DFT results

| Compound | Symmetry | System | Method | Remark | Result | experiment |
|---|---|---|---|---|---|---|
| Ti₂Cr | Cmcm, orthorhombic | -1.2% uniaxial strain along [010] | PBEsol | - | density of states within about 0.2 eV of the Fermi energy 1.361 states/eV per atom; energy difference ΔE with respect to the unstrained lattice 0.589 meV atom⁻¹; applied uniaxial stress (σ > 0 for tension) -1.465 GPa | - |
| LaSc₅O₉ | Cm, monoclinic | - | PET-MAD-S 1.6 (machine-learned potential) | - | highest Gamma-point phonon wavenumber of the calculated cell 668.2 cm-1 | - |
| Hf₂ZrSe₂Te₄ | P3m1, trigonal | - | rVV10 | - | lowest optical-branch frequency at the BZ center (negative for an imaginary mode) 17.35 cm-1 | - |
| ordered In₀.₅Al₀.₅S | C2/m, monoclinic | - | r2SCAN | - | unit-cell parameter a 10.61 Å; b lattice parameter 5.791 Å; cell parameter along the c axis 6.658 Å; density 3.347 g/cc; nearest-neighbor distance averaged over all atoms 2.362 Å; β angle of the conventional unit cell 93.09 ° | - |
| In7PAs6 | R3m | at 6 GPa | PBEsol | without LO-TO splitting | highest phonon wavenumber at q = 0 (without LO–TO splitting) 342 cm-1 | - |
| Nb₅Ge | Cmmm, orthorhombic | - | PBEsol | - | ρ(300 K) 44.9 micro-ohm cm | - |
| Y₃PdZn₂ | P4/mmm, tetragonal | - | r2SCAN+SOC | - | ΔEf -0.58 eV atom⁻¹ | - |
| BaCa3Se4 | Cmmm | - | TM | - | directionally averaged hole effective mass (harmonic mean) 0.474 m_0 | - |
| InAl2P3 | Pmn21 | - | PBEsol | - | arithmetic mean of the Voigt and Reuss shear moduli 40.81 GPa; polycrystalline Young's modulus (Hill) 104.5 GPa; VRH Poisson's ratio 0.281; empirically predicted hardness HV 6.162 GPa; longitudinal sound velocity vl (polycrystalline) 6.370 km s⁻¹ | - |
| HfTi₂Se₆ | P-31m, trigonal | - | BEEF-vdW | - | ΔEf -1.16 eV atom⁻¹ | - |
| Cs₂RbTlF₄ | P2/m, monoclinic | - | vdW-DF2 | - | bulk modulus B0 28 GPa | - |
| zircon scandium vanadate | - | at 6 GPa | LDA | - | volume 10.9 Å³ per atom | ScVO4 (I41/amd) at ambient pressure: volume = 11.79 Å³/atom (296 K, diffraction) |
| Ta3NbRh4In2 | Amm2 | +0.8% biaxial strain in the (010) plane | r2SCAN+rVV10 | - | calculated VBM–CBM gap 0.00 eV | - |
| Ag2CuZn | P4mm | - | PBEsol | - | ΔEf -0.02 eV atom⁻¹ | - |
| ordered Cd₀.₂₅Hg₀.₂₅Zn₀.₅Te | Cm, monoclinic | +2% uniaxial strain along [100] | PET-OMat-S (machine-learned potential) | - | lowest optical-branch frequency at the BZ center (negative for an imaginary mode) 26.10 cm-1 | - |
| Sc₂S₂Te | Immm, orthorhombic | - | LDA | doubtful: it includes the strain energy of another functional's geometry | ΔEf -1.78 eV atom⁻¹ | - |
| ThOHI | R-3m, rhombohedral | - | HSE06+D3(BJ) | - | volume 18.8 Å³ per atom | - |
| Hf₃Ru₂Pt | P4/mmm, tetragonal | on the lattice of Hf3Ru2Ni | PBEsol+DMFT | - | calculated VBM–CBM gap 0.00 eV | - |
| monoclinic tungsten trioxide | P2₁/c, monoclinic | -3% uniaxial strain along [100], other dimensions held | r2SCAN | - | nearest-neighbor distance averaged over all atoms 1.790 Å; minimum distance from W to its nearest neighbors 1.750 Å; longest W–neighbour distance in the first coordination sphere 2.187 Å | - |
| Pt₅InP | P4/mmm, tetragonal | - | r2SCAN | - | density 16.88 g/cc; nearest-neighbor distance averaged over all atoms 2.542 Å; unit-cell parameter a 3.963 Å; cell parameter along the c axis 7.025 Å; mean bond length between the In site and its 12 nearest neighbours 2.855 Å | a = 3.947, c = 6.974 Å (tetragonal 1-5-1 layered structure, 300 K, synchrotron powder XRD) |
| HfNbCS | P-6m2, hexagonal | - | HISS | - | density of states within about 0.2 eV of the Fermi energy 0.268 states/eV per atom | - |
| Nb₃CuAu₂Zn₆ | Cmmm, orthorhombic | - | PBEsol | - | ΔEf -0.14 eV atom⁻¹ | - |
| In₂GaAs₂Sb | P3m1, trigonal | - | r2SCAN | - | unit-cell parameter a 4.323 Å; cell parameter along the c axis 10.65 Å; density 5.497 g/cc; nearest-neighbor distance averaged over all atoms 2.591 Å; minimum distance from Ga to its nearest neighbors 2.460 Å; longest Ga–neighbour distance in the first coordination sphere 2.593 Å | - |
| ordered Mg₀.₇₅Zn₀.₂₅SiAs₂ | P1, triclinic | - | r2SCAN | - | static dielectric constant κ 11.2 | - |